Computed values

When Rb2InBiI6 (rubidium indium bismuth iodide) (R3, no. 146) is calculated with r2SCAN+D4, the theoretical widest gap near the Fermi level is 1.273 eV and the theoretical gap between filled and empty levels is 1.273 eV.
We ran hybrid DFT (HSE06) on As substituting for O in Mg2SiO4 (Fd-3m) (1 in 16) (remark: doubtful) and found that its theoretical widest gap near the Fermi level is 1.304 eV. When undoped Mg2SiO4 (forsterite, Pnma) is measured, the band gap is 8.7 eV (300 K, normal-incidence specular reflectance).
When a substitutional As impurity at the P site (next to 3 Ca and 4 Zn) in Ca2Zn2P3 (calcium zinc phosphide) (P-1, no. 2) (1 out of 12) is calculated with hybrid DFT (HSE06), the theoretical widest gap near the Fermi level is 1.030 eV and the theoretical gap between filled and empty levels is 1.030 eV.
When Zn5S4Te (I-4) is calculated with HSEsol, the theoretical widest gap near the Fermi level is 2.824 eV and the theoretical gap between filled and empty levels is 2.824 eV.
We ran hybrid DFT (HSE06) on Al6N5P (P31m, no. 157) and found that its theoretical widest gap near the Fermi level is 4.411 eV and its theoretical gap between filled and empty levels is 4.411 eV.
When LiO2 (P21/c) is calculated with DFT-PBEsol, the theoretical widest gap near the Fermi level is 0.267 eV and the theoretical gap between filled and empty levels is 0.267 eV.
We ran hybrid DFT (HSE06) on BaP3 (barium phosphide) (C2/m, no. 12) and found that its theoretical widest gap near the Fermi level is 1.199 eV and its theoretical gap between filled and empty levels is 1.199 eV.
When a substitutional Al impurity at the In site (site 1 of 2) in CsInBr3 (cesium indium bromide) (R-3, no. 148) (1 out of 6) is calculated with HISS, the theoretical widest gap near the Fermi level is 1.864 eV and the theoretical gap between filled and empty levels is 1.864 eV.
We ran HISS on a substitutional Cr impurity at the Fe site in Li2FeBr4 (lithium iron bromide) (Cmmm, no. 65) (1 out of 4) (remark: doubtful) and found that its theoretical widest gap near the Fermi level is 3.752 eV and its theoretical gap between filled and empty levels is 3.752 eV.
We ran revPBE0 on a substitutional Lu impurity at the Y site in yttrium disilicate (Y2Si2O7) (P21/m, no. 11) (1 out of 8) and found that its theoretical widest gap near the Fermi level is 7.929 eV and its theoretical gap between filled and empty levels is 7.929 eV.
When a neutral Zn vacancy (site 1 of 7) in HgZn7S7Te (Pm) (32-atom cell) is calculated with hybrid DFT (HSE06) (remark: doubtful: the moment doesn't fit the electron count, so bands are partly filled on this k-mesh), the theoretical widest gap near the Fermi level is 1.847 eV, the theoretical gap between filled and empty levels is 0.000 eV, the net spin moment of the cell is 0.999 μB and the largest spin moment on one atom is 0.215 μB.
When a substitutional Se impurity (7-fold site) in alpha-boron (R-3m, no. 166) (1 out of 48) is calculated with LAK, the theoretical widest gap near the Fermi level is 0.685 eV and the theoretical gap between filled and empty levels is 0.000 eV. As measured, undoped B (phase not stated) has a band gap of 1.55 eV (298 K).
We ran DFT-PBEsol on In4AlP2As3 (P1, no. 1) and found that its theoretical widest gap near the Fermi level is 0.326 eV and its theoretical gap between filled and empty levels is 0.326 eV.
When KCrSeTe (R3m, no. 160) is calculated with DFT-PBEsol, the theoretical widest gap near the Fermi level is 0.556 eV and the theoretical gap between filled and empty levels is 0.556 eV.
We ran DD-r2SCANH on a substitutional Rb impurity at the Cs site in CsLiCdTe2 (cesium lithium cadmium telluride) (I-4m2, no. 119) (1 out of 9) and found that its theoretical widest gap near the Fermi level is 3.042 eV and its theoretical gap between filled and empty levels is 3.042 eV.
We ran hybrid DFT (HSE06) on Cd substituting for In (next to 4 As) in In5As3S3 (Pm) (1 in 15) (remark: doubtful) and found that its theoretical widest gap near the Fermi level is 0.517 eV, its net spin moment of the cell is 0.500 μB and its largest spin moment on one atom is 0.143 μB.
When a neutral vacant P site (site 1 of 4) in InGa6P7 (indium gallium phosphide) (Imm2, no. 44) (supercell size: 28 atoms) is calculated with DFT (r2SCAN), the theoretical widest gap near the Fermi level is 0.398 eV and the theoretical gap between filled and empty levels is 0.000 eV.
When a neutral Sb-on-Al antisite (next to 4 As) in Al6As5Sb (C222, no. 21) (supercell size: 24 atoms) is calculated with hybrid DFT (HSE06), the theoretical widest gap near the Fermi level is 0.489 eV and the theoretical gap between filled and empty levels is 0.000 eV.
When Sn substituting for P in RbAu2PSe4 (I222) (1 in 4) is calculated with hybrid DFT (HSE06), the theoretical widest gap near the Fermi level is 1.848 eV and the theoretical gap between filled and empty levels is 0.000 eV.
We ran hybrid DFT (HSE06) on a neutral vacant Ga site (site 4 of 4) in In3Ga4AlN8 (indium gallium aluminum nitride) (P3m1, no. 156) (supercell size: 48 atoms) and found that its theoretical widest gap near the Fermi level is 0.471 eV, its theoretical gap between filled and empty levels is 0.471 eV, its net spin moment of the cell is 3 μB and its largest spin moment on one atom is 0.521 μB.
When a neutral K vacancy in K2Li2PbO4 (C2/m) (27-atom cell) is calculated with HLE17, the theoretical widest gap near the Fermi level is 1.738 eV and the theoretical gap between filled and empty levels is 0.283 eV.
We ran DFT-PBEsol on a substitutional Lu impurity at the In site in chalcopyrite copper indium telluride (1 out of 8) and found that its theoretical widest gap near the Fermi level is 0.208 eV and its theoretical gap between filled and empty levels is 0.208 eV. As measured, undoped CuInTe2 (I-42d) has a band gap of 0.95 eV.
We ran DFT (r2SCAN) on a substitutional Zn impurity at the Al site in InGa3Al2N6 (indium gallium aluminum nitride) (C222, no. 21) (1 out of 4) and found that its theoretical widest gap near the Fermi level is 1.970 eV and its theoretical gap between filled and empty levels is 0.000 eV.
We ran HLE17 on a neutral vacant As site (site 2 of 2) in cadmium diarsenide (CdAs2) (Pna21, no. 33) (supercell size: 24 atoms) and found that its theoretical widest gap near the Fermi level is 0.326 eV and its theoretical gap between filled and empty levels is 0.000 eV. Experiment gives undoped CdAs2 (tetragonal, I4122) a band gap of 1.0 eV.